{"formula": "Cd8SSeTe6", "sg": "Pmm2", "case": "-1% biaxial strain in the (100) plane", "xc": "PET-OMAD-S (machine-learned potential)", "strain energy per atom [meV atom⁻¹]": 1.392, "average of the two in-plane principal stresses (tension taken as positive) [GPa]": -0.679}
{"formula": "WMoS4", "case": "sheet, +0.5% biaxial strain in its plane", "xc": "PBE0@PBE", "E_vac − E_CBM [eV]": 3.56}
{"formula": "Ba2CdB6O12", "sg": "R-3", "case": "+1.5% shear strain between [1-100] and [0001]", "xc": "HSE06@PBE", "calculated E_g [eV]": 6.00, "experimental value": "unstrained Ba2CdB6O12 (R-3): band gap 4.59 eV (powder, UV-vis-NIR diffuse reflectance)"}
{"formula": "NbMoTe4", "case": "sheet", "xc": "r2SCAN+SOC", "WF [eV]": 5.06}
{"formula": "AgCuPt", "sg": "P3m1", "xc": "optB88-vdW", "density of states within about 0.2 eV of the Fermi energy [states/eV per atom]": 0.371, "mean magnitude of the group velocity on the Fermi surface [10⁵ m/s]": 8.425}
{"formula": "cubic AuBr", "sg": "#216", "xc": "DFT (PBEsol)", "cell volume per atom [Å^3/atom]": 28.8, "experimental value": "AuBr (I41/amd): volume 27.85 Å³/atom (diffraction)"}
{"formula": "orthorhombic Ti3VSi4", "sg": "#47", "case": "+1.5% biaxial strain in the (010) plane", "xc": "WC", "remark": "doubtful: the average over energy may be far from the value at the Fermi level itself, and can even change the other way", "density of states within about 0.2 eV of the Fermi energy [states/eV per atom]": 0.676}
{"formula": "hexagonal MoTaS4", "sg": "#187", "xc": "DFT-LDA", "remark": "doubtful: it includes the strain energy of another functional's geometry", "formation enthalpy [eV per atom]": -1.14}
{"formula": "hexagonal BaZrSi3O9", "sg": "#188", "case": "-1.5% biaxial strain in the (0001) plane", "xc": "HSE06 hybrid DFT", "calculated E_g (direct) [eV]": 6.632}
{"formula": "hexagonal Ga2TeSe", "sg": "#187", "case": "-3% uniaxial strain along [1-100]", "xc": "PBE+D3(BJ)", "lattice constant a [Å]": 3.857, "c [Å]": 16.33, "mass per unit volume [g/cc]": 5.362, "nearest-neighbor distance averaged over all atoms [Å]": 2.498, "shortest Te–X distance (X in the first shell) [Å]": 2.619, "distance from Te to its farthest first-shell neighbor [Å]": 2.633}
{"formula": "RbC8", "sg": "Fddd", "case": "at 16 GPa", "xc": "SevenNet-0 (machine-learned potential)", "cell volume per atom [Å^3/atom]": 11.1}
{"formula": "orthorhombic W2TeO9", "sg": "#65", "xc": "DFT (PBE)", "remark": "doubtful: it includes the strain energy of another functional's geometry", "formation enthalpy [eV per atom]": -1.68}
{"formula": "monoclinic ScMo2Cr", "sg": "#10", "case": "+2% biaxial strain in the (100) plane", "xc": "MACE-MPA-0 (machine-learned potential)", "strain energy per atom [meV atom⁻¹]": 8.045, "average of the two in-plane principal stresses (tension taken as positive) [GPa]": 3.927}
{"formula": "Ge2MoCrTe6", "case": "sheet, +2% uniaxial strain in its plane, at right angles to a shortest lattice vector", "xc": "HSE06 hybrid DFT", "maximum site-projected spin moment [μ_B]": 3.389}
{"formula": "tetragonal ScInSe3", "sg": "#119", "case": "+3% biaxial strain in the (001) plane", "xc": "PET-OMAD-S (machine-learned potential)", "strain energy per atom [meV atom⁻¹]": 15.41, "average of the two in-plane principal stresses (tension taken as positive) [GPa]": 2.973}
{"formula": "hexagonal Ga2NP", "sg": "#187", "case": "on the lattice of Al2NP", "xc": "DFT-LDA", "remark": "doubtful", "density of states within about 0.2 eV of the Fermi energy [states/eV per atom]": 0.061}